DFT results

DFT-r2SCAN run on PbCsO6I (space group P312) finished: volume = 19.4 Å³/atom
DFT-PBEsol run on PbTiZrN2 (space group Cmcm) finished: volume = 17.3 Å³/atom
DFT-r2SCAN run on BiSbS2O6F2 (space group Pm) finished: volume = 16.9 Å³/atom
rev-vdW-DF2 run on W2S (space group P4/nmm) finished: volume = 16.4 Å³/atom
r2SCAN+D3(BJ) run on Zr2TiSSe5 (space group Cm), at 2 GPa finished: volume = 22.7 Å³/atom
DFT-HSE06 run on LaCo2As2 (space group Fmmm) (remark: doubtful) finished: volume = 18.7 Å³/atom; vs observed: LaCo2As2 (I4/mmm): volume = 17.21 Å³/atom (298 K, diffraction)
DFT (LDA) run on ordered Mg0.75Cd0.25Te0.25S0.75 (space group R3m), +1% uniaxial strain parallel to [11-20] finished: volume = 25.3 Å³/atom
BLYP run on Ba2ZrTiO6 (space group Fm-3m) finished: volume = 14.5 Å³/atom
DFT-HSE06 run on AlGa2HgBa (space group I-4m2) finished: volume = 23.7 Å³/atom
SevenNet-l3i5 (machine-learned potential) run on RhCr (space group Pmma), pressure: 6 GPa finished: volume = 12.8 Å³/atom
MACE-MPA-0 (machine-learned potential) run on Ag2MnSnS4 (space group I-42m) finished: volume = 20.5 Å³/atom
DFT-r2SCAN run on ZrNi2Sn (space group Fm-3m) finished: volume = 15.4 Å³/atom; vs observed: volume = 15.45 Å³/atom (diffraction)
BEEF-vdW run on AlGa3Sb3N (space group Pmm2) finished: volume = 24.2 Å³/atom
DFT (LDA) run on Bi2InTlS4 (space group R-3m), 1:1 superlattice finished: volume = 24.6 Å³/atom
DFT-PBEsol run on calcium zirconate (space group R3c) finished: volume = 13.1 Å³/atom; vs observed: CaZrO3 (Pm-3m): volume = 12.99 Å³/atom (diffraction)
MACE-MPA-0 (machine-learned potential) run on niobium gallium carbide MAX phase (space group P63/mmc) finished: volume = 14.8 Å³/atom